| Formula | Symmetry | System | experiment | Theory | Result |
|---|---|---|---|---|---|
| Cu4HgSn | F-43m | - | - | G₀W₀@r2SCAN | excited-electron lifetime at 2 eV from one-shot GW 16.2 fs; electron IMFP at 2 eV (G0W0) 17.9 nm; electron IMFP at 5 eV (G0W0) 4.1 nm; τ_h at 2 eV (G₀W₀) 18.2 fs; hole λ_inel (2 eV, G₀W₀) 3.8 nm |
| MoNOF7 | P-1 | - | - | hybrid DFT (HSE06) | calculated band gap 4.86 eV |
| chromium orthovanadate (CrVO4) | Imma, #74 | - | - | r2SCAN+U, with HSE06's ε∞ | highest Γ-point phonon frequency including LO–TO splitting 927 cm^-1; greatest of the three principal refractive indices 2.61 |
| SnAuLi | P63/mmc, #194 | - | volume 19.01 Å³/atom (diffraction) | DFT (r2SCAN) | average volume per atom 19.3 A^3/atom |
| NaCl-type cadmium(II) telluride | - | spin-restricted | CdTe (F-43m): volume 34.01 Å³/atom (diffraction) | DFT (r2SCAN) | average volume per atom 28.1 A^3/atom |
| MnSb2S4 | R-3m, #166 | - | - | r2SCAN+rVV10 | net spin moment 0.00 Bohr magnetons per atom |
| BIT (Bi4Ti3O12) | Pc, #7 | - | Bi4Ti3O12 (phase not stated): density 7.8 g/cm³ (single crystal, pycnometric) | DFT (r2SCAN) | mass per unit volume 7.94 g/cm3; formation energy with respect to competing phases -17 meV per atom; cohesive energy E_c 5.30 eV atom⁻¹ |
| W2Ta2Na3RbO12 | R-3m, #166 | - | - | DFT (r2SCAN) | heat of formation -2.56 eV atom⁻¹ |
| Ga3GeSbAs2 | Imm2, #44 | - | - | r2SCAN+rVV10 | heat of formation -0.28 eV atom⁻¹ |
| Ni3CoSi8 | C2/m, #12 | spin-orbit: if heavy | - | DFT (r2SCAN) | ρ(300 K) for 8 nm × 8 nm wire (r2SCAN, SOC-corrected where applicable) 33.5 micro-ohm cm |
| FeTlLiKF6 | F-43m, #216 | - | - | DFT (r2SCAN) | heat of formation -2.73 eV atom⁻¹ |
| Pt3CaO6 | Cmmm, #65 | - | - | r2SCAN, Reuss's bound at 300 K | bulk modulus (Reuss bound) at 300 K calculated with r²SCAN 198.8 GPa |
| magnesium difluoride (MgF2) | Pbcn, #60 | (221) facet | - | DFT (r2SCAN) | surface energy σ 0.87 J m⁻² |
| ordered SiTe0.5S1.5 | C2, #5 | - | - | r2SCAN+rVV10 | mass per unit volume 3.11 g/cm3; formation energy with respect to competing phases 40 meV per atom; cohesive energy E_c 4.11 eV atom⁻¹ |
| Sn2HfS4 | Pbam, #55 | (110) facet | - | r2SCAN+rVV10 | surface energy σ 0.18 J m⁻² |
| 2H-tungsten(IV) selenide | P63/mmc, #194 | - | density 9.2 g/cm³, cohesive energy 5.13 eV per atom (heats of formation) | r2SCAN+rVV10 | mass per unit volume 9.00 g/cm3; formation energy with respect to competing phases 8 meV per atom; cohesive energy E_c 5.21 eV atom⁻¹ |
| Sc2SiBSe | R3m, #160 | - | - | DFT (PBEsol) | average volume per atom 15.4 A^3/atom |
| Re8OsIr | Amm2 | (051) surface | - | DFT (r2SCAN) | surface energy σ 3.20 J m⁻² |
| CaGe4Se5 | P1 | - | - | r2SCAN+rVV10 | shear modulus μ 23 GPa; elastic modulus 58 GPa |
| In4Ag2Se7 | C2, #5 | - | - | DFT (r2SCAN) | ε_elec from r2SCAN 7.60 |
| Cs3In6Sb2As4 | Immm | - | - | r2SCAN+rVV10 | heat of formation -0.43 eV atom⁻¹ |
| In3Ir3Ge4 | Im-3m, #229 | - | - | DFT (r2SCAN) | CIELAB a* − b* 6.0 |
| Ti3HfN5 | C2/m, #12 | double counting: following, bands: r2scan, kelvin: 600, wavelength: 5000 | - | r2SCAN+DMFT at 600 K with no U on the anions, paramagnetic, from the conductivity under 0.5 eV | DMFT plasma frequency from the optical conductivity below 0.5 eV 2.77 eV |
| CuBiS2 | Pnma, #62 | - | density 6.38 g/cm³ (emplectite) | r2SCAN+rVV10 | mass per unit volume 6.48 g/cm3; formation energy with respect to competing phases -3 meV per atom; cohesive energy E_c 3.58 eV atom⁻¹ |
| MgPt3O6 | Cmmm | - | - | DFT (r2SCAN) | K_0 212 GPa |
| LiTiO2 | Pmmn | - | - | DFT (r2SCAN) | max. atomic moment 0.47 Bohr magnetons; magnetization 0.00 T; abs((N_↑ − N_↓)/(N_↑ + N_↓)) at E_F 0.00 %; FM stabilisation energy against the most favourable competing order -4 meV per magnetic atom |
| iron diselenide (FeSe2) | Pa-3, #205 | (111) facet, spin-restricted | - | DFT (r2SCAN) | surface energy σ 1.20 J m⁻² |
| Be2SeS | P-4m2 | temperature: 300 | - | Boltzmann equation in the hybrid HSE06 | mean phonon thermal conductivity at 300 K from Boltzmann transport with the HSE06 hybrid functional 84.09 W m⁻¹ K⁻¹; lowest principal lattice thermal conductivity (LTC) at 300 K from an HSE06 phonon BTE calculation 67.32 W m⁻¹ K⁻¹; anisotropy factor κ_lat(max)/κ_lat(min) at T = 300 K from the BTE with the HSE06 hybrid functional 1.37; mean frequency-normalised phonon linewidth at 300 K from HSE06 Boltzmann transport 0.24 %; wave-like tunneling fraction of κ_L at 300 K from the Boltzmann transport equation with HSE06 0.07 % |
| Zn5Ru | I4/m, #87 | - | - | DFT (PBEsol) | mass per unit volume 8.23 g/cm3; formation energy with respect to competing phases 14 meV per atom; DOS at the Fermi level 0.45 per eV per atom |
| ScIrSe3 | Pna21 | - | - | r2SCAN+rVV10 | average volume per atom 19.9 A^3/atom |
| GeTeS | I41/acd | temperature: 300 | - | Boltzmann equation in PET-MAD, on a structure that the potential relaxed and DFT didn't | average lattice thermal conductivity at 300 K from the Boltzmann transport equation with a machine-learned potential 0.45 W m⁻¹ K⁻¹; maximum directional lattice thermal conductivity κ_lat at T = 300 K (BTE with MLIP force constants) 0.49 W m⁻¹ K⁻¹; smallest principal value of the MLIP-based BTE lattice thermal conductivity tensor at 300 K 0.43 W m⁻¹ K⁻¹; anisotropy factor κ_lat(max)/κ_lat(min) at T = 300 K from the BTE with MLIP force constants 1.15; orientation-averaged phonon thermal conductivity at 300 K excluding phonon-isotope scattering (BTE with MLIP force constants) 0.46 W m⁻¹ K⁻¹; average phonon broadening relative to mode frequency at 300 K from the BTE with a machine-learning force field 2.03 % |
| V2Mn5Co2Al3 | P-3m1 | (11-20) surface | - | DFT (r2SCAN) | surface energy σ 2.09 J m⁻² |